DFT results

- zinc blende aluminum nitride: GGA-PBEsol atomic volume 10.5 Å^3/atom [observed: AlN (P63mc): volume = 10.43 Å³/atom (diffraction)]
- monoclinic Ge3 Se2 Te1 (C2/c, #15): PET-MAD-S 1.6 (machine-learned potential) atomic volume 24.0 Å^3/atom
- monoclinic Hf2 S6 Zr1 (Cm, #8), uniaxially strained by +2% along [100]: SOGGA atomic volume 21.5 Å^3/atom
- trigonal Bi2 Ca2 Sr1 (P-3m1, #164): PET-OMat-S+D3(BJ) (machine-learned potential) atomic volume 36.9 Å^3/atom
- Ba3SrAu4Sn2 (C2): SevenNet-l3i5 (machine-learned potential) atomic volume 31.4 Å^3/atom
- Mg2AgInSe4 (I-42m), -0.75% biaxial strain in the (100) plane: r²SCAN atomic volume 27.0 Å^3/atom
- tetragonal Br5 K2 S1 Ta1 (I4mm, #107): GGA-PBEsol atomic volume 30.2 Å^3/atom
- tetragonal Mo1 N1 Ta1 (P4/nmm, #129): r²SCAN atomic volume 12.4 Å^3/atom [observed: volume = 12.34 Å³/atom (diffraction)]
- rhombohedral Ge2 N4 Zr1 (R3m, #160): LDA atomic volume 11.1 Å^3/atom
- monoclinic O2 S1 Sb2 (C2/c, #15): SevenNet-l3i5 (machine-learned potential) (remark: doubtful: it relaxed to a cell whose proportions differ from the given one's by over 8%) atomic volume 21.2 Å^3/atom
- monoclinic C3 Ge1 Pb3 Sn1 (Cm, #8): PET-OMat-S (machine-learned potential) atomic volume 21.4 Å^3/atom
- phi-AgIn2 (I4/mcm), at 2 GPa: HISS atomic volume 21.7 Å^3/atom [observed: AgIn2 (I4/mcm) at ambient pressure: volume = 22.17 Å³/atom (diffraction)]
- tetragonal H2 Hf1 Te1 (I4mm, #107): GGA-PBEsol atomic volume 14.5 Å^3/atom
- CuNbO3 (C2/m): HSE atomic volume 14.0 Å^3/atom [observed: volume = 13.54 Å³/atom (diffraction)]
- rhombohedral Ga1 Rh1 Sr2 (R3m, #160): GGA-PBEsol atomic volume 31.7 Å^3/atom
- α-arsenic telluride, biaxial ε_∥ = -1%, (001) plane: SCAN+rVV10 atomic volume 28.2 Å^3/atom [observed: unstrained As2Te3 (C2/m): volume = 28.35 Å³/atom (300 K, diffraction)]
- rhombohedral As2 In5 Sb3 (R3m, #160): r²SCAN atomic volume 32.5 Å^3/atom
- orthorhombic C4 V3 (Immm, #71): HSE atomic volume 7.9 Å^3/atom
- tetragonal Lu1 Ni2 Sb2 Y1 (P-4m2, #115): LDA atomic volume 19.6 Å^3/atom
- tetragonal C4 Hf1 Mo2 V1 (I4/mmm, #139): GGA-PBEsol atomic volume 10.3 Å^3/atom
- hexagonal Cu1 Ga3 Mg3 Pd2 (P-62m, #189): AM05 atomic volume 15.8 Å^3/atom
- orthorhombic Ba2 K1 O5 Sb1 (Immm, #71): r2SCAN+rVV10 atomic volume 17.3 Å^3/atom
- InTi5 (P-6m2), at 10 GPa: LAK atomic volume 17.5 Å^3/atom
- SeO2 (Aea2): r2SCAN+rVV10 atomic volume 15.6 Å^3/atom [observed: SeO2 (P42/mbc): volume = 14.75 Å³/atom (286 K, diffraction)]
- Sc3AlC (P63/mmc): LDA atomic volume 17.5 Å^3/atom
- rhombohedral Rh1 Sc2 Zn3 (R-3m, #166): LDA atomic volume 15.3 Å^3/atom
- orthorhombic Cd1 Pb2 S3 (Immm, #71), biaxial ε_∥ = -0.8%, (001) plane: r²SCAN atomic volume 24.3 Å^3/atom
- tetragonal Pt3 Ru1 (I4/mmm, #139): LDA atomic volume 14.4 Å^3/atom
- rhombohedral Al2 In2 N1 Sb3 (R3m, #160): MACE-MPA-0 (machine-learned potential) atomic volume 27.2 Å^3/atom
- rhombohedral nickel carbide: GGA-PBEsol atomic volume 9.5 Å^3/atom
- orthorhombic Cd1 Si1 Sr2 (Amm2, #38): r2SCAN-L atomic volume 31.6 Å^3/atom
- monoclinic Be2 Li3 Na1 S4 (Cm, #8), at p = 4 GPa: r²SCAN atomic volume 14.6 Å^3/atom